compound & space group & system & theory & remark & atomic volume [Å³ per atom] & lab value \\
\hline
AlRu & R-3m & - & PET-OMat-S (machine-learned potential) & - & 14.2 & AlRu (Pm-3m): volume = 13.39 Å³/atom (diffraction) \\
Hf3Ti3Al6C10 & P-3m1 & - & PET-OMat-S (machine-learned potential) & - & 11.4 & - \\
stannite Ag₂ZnSnS₄ & - & -0.75% biaxial strain in the (110) plane & GGA-PBEsol & - & 22.1 & - \\
indium lithium oxide InLiO & P4/mmm & at 7.5 GPa & PW91 & - & 12.6 & - \\
cubic BaTiO3 & Pm-3m & - & RPBE & - & 13.4 & volume = 12.87 Å³/atom (diffraction) \\
ordered In₀.₅Al₀.₅P & P3m1 & P3m1 order with 17% unlike pairs & MS2 & - & 23.0 & - \\
AlB3N2P2 & Cm & - & r²SCAN & - & 10.1 & - \\
Na-Au compound Na₄Au₃ & Cmmm & +1% biaxial strain in the (001) plane & MACE-MPA-0 (machine-learned potential) & - & 22.4 & - \\
Cu₃PS₄ & Pmn2₁ & - & PET-OMat-S (machine-learned potential) & - & 17.5 & volume = 17.52 Å³/atom (diffraction) \\
titanium niobium silicide TiNbSi₂ & Pmm2 & - & PET-OMat-S (machine-learned potential) & - & 15.5 & - \\
NbSiC2 & P3m1 & -0.8% biaxial strain in the (0001) plane & GGA-PBE & - & 12.2 & - \\
Sb₂S₂Te & I4₁md & - & GGA-PBEsol & doubtful & 29.3 & - \\
Mg3P2 & P-3m1 & +1% biaxial strain in the (0001) plane & PET-OMat-S (machine-learned potential) & - & 19.9 & unstrained Mg3P2 (Pn-3m): volume = 20.75 Å³/atom (diffraction) \\
chalcopyrite MgSiAs₂ & - & - & GGA-PBEsol & - & 23.4 & - \\
chromium molybdenum oxide Cr₂MoO₉ & Cmmm & - & GGA-PBE & - & 13.7 & - \\
iridium platinum nickel silicide IrPtNi₂Si₄ & Pm & - & r²SCAN & - & 13.4 & - \\
GeSi3 & P3m1 & - & PET-OMAD-S (machine-learned potential) & - & 20.6 & - \\
TaGeSi & I4mm & - & GGA-PBE & - & 15.6 & - \\
Na₂PO₈Cl & P3 & +3% uniaxial strain along [0001] & GGA-PBEsol & - & 25.5 & - \\
Ti2Nb3VN6 & Cm & -1% biaxial strain in the (001) plane & GGA-PBE & - & 10.0 & - \\
Pd-Ni-Sn compound PdNiSn₂ & Pmc2₁ & -1.5% uniaxial strain along [010] & GGA-PBEsol & - & 17.6 & - \\
scandium gallium oxide ScGaO₃ & P6₃/mmc & - & GGA-PBE & - & 11.4 & - \\
indium gallium aluminum antimonide In₂GaAlSb₄ & Pmm2 & +2% biaxial strain in the (001) plane & GGA-PBEsol & - & 32.3 & - \\
Ge3SiO8 & C2/m & - & r²SCAN & - & 8.9 & - \\
barium aluminum zirconium oxide BaAl₂ZrO₆ & R32 & - & GGA-PBEsol & - & 10.7 & - \\
Sr2HfZrO6 & P4/mcc & - & LDA & - & 13.2 & - \\
NaCl-type CdTe & - & - & PET-OMat-S (machine-learned potential) & - & 28.9 & CdTe (F-43m): volume = 34.01 Å³/atom (diffraction) \\
α-BiB₃O₆ & - & - & GGA-PBEsol & - & 12.0 & volume = 11.13 Å³/atom (diffraction) \\
ordered W₀.₅Mo₀.₅ & Pmm2 & -1.2% uniaxial strain along [010] & GGA-PBEsol & - & 15.4 & - \\
ordered W₀.₅Mo₀.₅O₃ & Cmcm & Cmcm order with 67% unlike pairs & GGA-PBEsol & - & 13.9 & - \\
Mn-Sn compound Mn₃Sn & P6₃/mmc & no spin & AM05 & - & 12.8 & - \\
hafnium aluminum carbide Hf₃Al₃C₅ & P6₃/mmc & +2% biaxial strain in the (0001) plane & r²SCAN & - & 12.2 & - \\